Crystal & Space group & System & Method & Atomic volume [Å³/atom] & experimental value \\
\hline
CsLiCdF$_6$ & P312 & - & r²SCAN+D3(BJ)-ATM & 17.9 & - \\
NiCu2Sn4 & C2/m & - & PET-OMat-S (machine-learned potential) & 19.4 & - \\
Ti$_3$W & Immm & - & hybrid DFT (HSE06) & 16.7 & - \\
CaFePtSi$_2$ & I-4m2 & - & MACE-MPA-0 (machine-learned potential) & 16.5 & - \\
TiMo$_3$S$_5$Se$_3$ & P3m1 & - & optPBE-vdW & 19.9 & - \\
V$_2$Mn & I4/mmm & (110) biaxial strain, ε = -1% & DFT (r2SCAN) & 12.0 & - \\
FrCsIn$_2$S$_4$ & C2 & - & DFT (PBEsol) & 34.6 & - \\
KIF$_2$ & P6$_3$/mmc & - & DFT (r2SCAN) & 25.8 & - \\
Mg3ZrRh4 & R-3m & - & PET-MAD-S 1.6 (machine-learned potential) & 15.4 & - \\
In$_2$Al$_3$P$_4$As & Imm2 & - & DFT (PBEsol) & 22.7 & - \\
BaSrSbI & R3m & - & optB88-vdW & 43.3 & - \\
TiFeIrGa & F-43m & - & AM05 & 13.0 & - \\
Ca$_2$MnO$_3$ & Immm & - & DFT (r2SCAN) & 12.7 & - \\
RuZn$_6$ & Fm-3m & - & TM & 14.7 & - \\
Mg$_3$Y$_4$Al & P4/mmm & - & rSCAN & 26.4 & - \\
TiNb$_5$ & P-6m2 & - & DFT (PBEsol) & 17.6 & - \\
Li$_2$HfCl$_6$ & R-3 & -3% [11-20] uniaxial strain & DFT-LDA & 20.2 & - \\
In3GaAlN5 & R3m & +1.5% biaxial strain in the (10-10) plane & DFT (PBEsol) & 13.9 & - \\
Hf$_6$NiPt & Pm-3 & - & MS1 & 18.7 & - \\
CaPdAl$_6$ & P4/mmm & (001) biaxial strain, ε = -0.8% & SG4 & 18.9 & - \\
NbRhAl$_2$ & P4/mmm & - & DFT (PBEsol) & 14.7 & - \\
γ-TeO$_2$ & - & -1.2% [100] uniaxial strain & DFT (r2SCAN) & 15.7 & unstrained TeO2 (P212121): volume 15.23 Å³/atom (diffraction) \\
Mg$_3$Zn$_3$S$_2$Se$_2$Te$_2$ & C2 & - & MACE-MPA-0 (machine-learned potential) & 26.3 & - \\
Ag$_2$ZnGa$_2$ & P-3m1 & - & DFT (PBEsol) & 17.6 & - \\